DFT results

Formula  Space group  Case  Theory  Mean atomic volume [Å³ per atom]  measured
orthorhombic La2Co3  #64  +1% uniaxial strain along [100]  MACE-MPA-0 (machine-learned potential)  19.3  unstrained La2Co3 (Cmce): volume = 19.59 Å³/atom (diffraction)
tetragonal KMgAs  #129  -  DFT-PBE  27.5  -
orthorhombic ordered VSi0.5Ge1.5  #38  -  DFT-PBE  14.4  -
trigonal Ba2TiVS6  #164  +1.5% uniaxial strain along [11-20]  DFT-PBEsol  21.6  -
orthorhombic HfVO4  #65  +1.6% uniaxial strain along [100]  DFT-PBEsol  11.1  -
orthorhombic ordered Cd0.25Hg0.5Zn0.25Te  #25  +2.4% uniaxial strain along [001]  MACE-MPA-0+D3(BJ) (machine-learned potential)  33.6  -
AlB7As8  P-6m2  -  PBE+D3(BJ)  19.0  -
cubic calcium zirconate  #221  at 1.5 GPa  optB88-vdW  13.9  CaZrO3 (Pm-3m) at ambient pressure: volume = 12.99 Å³/atom (diffraction)